Crystal; Symmetry; System; expt.; Theory; Remark; Result
Ti4ZnSnN2; #187; -1% biaxial strain in the (0001) plane; -; LDA; -; "cell parameter a 2.988 angstrom; cell parameter along the c axis 13.33 angstrom; crystallographic density Dx 6.502 g/cm^3; ⟨dNN⟩ 2.240 angstrom; shortest N nearest-neighbour distance 2.040 angstrom; maximum distance from N to its first-shell neighbors 2.070 angstrom"
chalcopyrite zinc germanium arsenide; -; -; band gap 1.15 eV (chalcopyrite, at Γ); r2SCAN; -; calculated minimum direct energy gap 0.624 eV
AgO4I; #121; -; AgO4I (I41/a): band gap 1.69 eV (direct); vdW-DF-C09; -; calculated bandgap 0.0 eV
YGaAlN3; #107; on the lattice of YScAlN3; -; PBEsol; -; "⟨dNN⟩ 2.021 angstrom; d_avg (Ga site to first-shell neighbours) 1.907 angstrom"
NbZrCN; R3m; -; -; PBEsol; -; calculated bandgap 0.0 eV
ordered W0.25Mo0.75S2; -; 2D sheet, +1.5% uniaxial strain along a shortest lattice vector; -; PBEsol; doubtful; hole effective mass (harmonic mean over directions) 0.515 m₀
Sr2ZrSnO6; #12; -0.75% biaxial strain in the (001) plane; -; PBE; doubtful; hole effective mass (harmonic mean over directions) 2.165 m₀
rhombohedral BiAlO3; #161; started as P1; -; MACE-MPA-0 (machine-learned potential); -; atomic volume 12 Å^3/atom
rock-salt TiC; Fm-3m; +1% biaxial strain in the (111) plane; -; PBE; -; lowest zone-centre optic mode frequency (negative when imaginary) 486.9 cm⁻¹
Ba3Zr2O7; I4/mmm; -; -; PBE; -; "cell parameter a 4.228 angstrom; cell parameter along the c axis 21.93 angstrom; crystallographic density Dx 5.984 g/cm^3; ⟨dNN⟩ 2.274 angstrom"
CaLaAlO4; I4mm; -; -; HSE06@PBE; -; calculated bandgap 4.9 eV
L10 NiFe; P4/mmm; +1.5% uniaxial strain along [100]; unstrained NiFe (P4/mmm): volume 11.49 Å³/atom (diffraction); EAM (force field); -; atomic volume 10 Å^3/atom